DFT results

We ran GFN1-xTB (tight binding) on ordered Sn$_{0.5}$Ge$_{0.5}$ (space group P6$_3$mc, No. 186) and found that its atomic volume is 28.3 Å³/atom.

We ran r2SCAN meta-GGA on L11 PtCu (space group R-3m) (+2% uniaxial strain along [0001]) and found that its density of electronic states g(E) within roughly 0.2 eV on either side of the Fermi level is 0.392 states/eV per atom and its avg. Fermi velocity v$_F$ is 8.146 10⁵ m/s.

When BiSbTe$_3$ (space group P3m1, No. 156) is calculated with MACE-MPA-0+D3(BJ) (machine-learned potential), the atomic volume is 32.7 Å³/atom.

We ran PET-MAD-S 1.6+D3(BJ) (machine-learned potential) on a sheet of CdPSe3 (+2% biaxial strain in its plane) (remark: doubtful) and found that its lowest optical phonon frequency at Γ (imaginary shown as negative) is 21.70 cm⁻¹.

We ran CHGNet 0.3.0 (machine-learned potential) on beta-quartz-type beryllium fluoride and found that its atomic volume is 12.5 Å³/atom. In experiments on BeF2 (P6222), the volume is 12.43 Å³/atom (diffraction).

We ran PET-OMat-S+D3(BJ) (machine-learned potential) on ordered WSe$_{0.25}$S$_{1.75}$ (space group Cm, No. 8) (-2.4% equibiaxial strain in (100)) and found that its atomic volume is 17.3 Å³/atom.

We ran DFT (PBE) on Sc2YN3 (space group C2/m) and found that its mean distance between the yttrium site and the 6 closest atoms is 2.380 Å.

When Li4NiSi2O7 (space group Cc) is calculated with PBE+U, the calculated k-mesh bandgap (can be wider than the actual bandgap, values under 0.1 eV given as 0) is 3.73 eV.

When Sn$_2$HfTiO$_6$ (tin hafnium titanium oxide) (space group Fm$\bar{3}$m, No. 225) is calculated with r2SCAN+rVV10, the calculated E$_{gap}$ is 2.12 eV.

When ordered In$_{0.625}$Sc$_{0.375}$N (space group Cmm2, No. 35) (+0.75% equibiaxial strain in (010)) is calculated with DFT (PBEsol), the ΔE vs. the undeformed cell is 1.115 meV atom⁻¹ and the average in-plane stress (σ$_{xx}$ + σ$_{yy}$)/2 (tensile > 0) is 1.734 GPa.

We ran r2SCAN meta-GGA on Bi$_2$STe$_2$ (space group R3m, No. 160) (at a pressure of 3 GPa) and found that its calculated E$_{gap}$ is 0.71 eV. As measured, Bi2STe2 (R-3m) at ambient pressure has a band gap of 0.22 eV (polycrystal, from the Seebeck coefficient against temperature).

We ran r2SCAN meta-GGA on barium titanate (space group Pm$\bar{3}$m, No. 221) (at the lattice parameters of BaTaO$_3$) and found that its Hill shear modulus is 95.23 GPa, its E$_{VRH}$ is 229.3 GPa, its elastic tensor component C$_{11}$ is 223.4 GPa, its elastic tensor component C$_{12}$ is 81.68 GPa and its elastic tensor component C$_{44}$ is 116.0 GPa. Experiment gives unstrained BaTiO3 (cubic, Pm-3m) a Young's modulus of 120 GPa (ceramic, above Tc), a C11 of 214 GPa, a C12 of 140 GPa and a C44 of 119 GPa. Experiment gives unstrained BaTiO3 (tetragonal, P4mm) a shear modulus of 67 GPa (293 K, polycrystal average from single-crystal data).